DFT results

compound  space group  system  functional  remark  result  experimental value
titanium tetrabromide  C2/c, monoclinic  +2.4% (001) biaxial strain, out-of-plane dimension fixed  PBE  doubtful  harmonic average of the effective mass of holes over crystal directions 1.087 m0  -
magnesium orthogermanate  P-3m1, trigonal  ε_biax = -1% in the (0001) plane  PBE  doubtful  harmonic average of the effective mass of holes over crystal directions 5.611 m0  -
CdPbSSe  R3m, rhombohedral  -  PBEsol  -  harmonic average of the effective mass of holes over crystal directions 0.460 m0  -
W4SeTe7  P3m1, trigonal  -  rev-vdW-DF2  -  harmonic average of the effective mass of holes over crystal directions 1.347 m0  -
t-hafnium oxide  -  -  PBE  doubtful  harmonic average of the effective mass of holes over crystal directions 1.248 m0; Voigt–Reuss–Hill shear modulus 48.21 GPa; isotropic Young's modulus in the Voigt–Reuss–Hill (VRH) scheme 132.8 GPa; elastic constant C44 6.63 GPa; Voigt-Reuss-Hill Poisson ratio ν_VRH 0.377  HfO2 (P21/c): shear modulus 109.2 GPa (powder, sonic resonance at room temperature); HfO2 (monoclinic, P21/c): Young's modulus 246 GPa (ceramic, 298 K); HfO2 (phase not stated): Poisson's ratio 0.2
MgZnO2  Pm, monoclinic  +0.75% shear, axes [001] and [010]  GLLB-SC  doubtful  harmonic average of the effective mass of holes over crystal directions 0.981 m0  -
In2GeSiO7  Cm, monoclinic  ε_biax = +1% in the (010) plane  PBEsol  doubtful  harmonic average of the effective mass of holes over crystal directions 2.251 m0  -
yttrium orthoaluminate  Imma, orthorhombic  -  PBE  -  harmonic average of the effective mass of holes over crystal directions 1.013 m0  -
MgCd5S6  P31m  +1% uniaxial strain along [0001]  PBEsol  -  harmonic average of the effective mass of holes over crystal directions 0.402 m0; E_strain 0.452 meV per atom; stress along the uniaxial loading direction (positive for tension) 0.664 GPa  -
Cs2PbO3  Cmc2_1, orthorhombic  at a pressure of 2 GPa  PBEsol  doubtful  harmonic average of the effective mass of holes over crystal directions 2.702 m0  -
MgHgS2  R3m, rhombohedral  -  PBE  -  harmonic average of the effective mass of holes over crystal directions 0.312 m0  -
protoenstatite (magnesium metasilicate)  -  ε_biax = -2.4% in the (001) plane  LDA  -  harmonic average of the effective mass of holes over crystal directions 3.528 m0; E_strain 10.67 meV per atom; average in-plane normal stress (+ tensile, − compressive) -6.647 GPa  -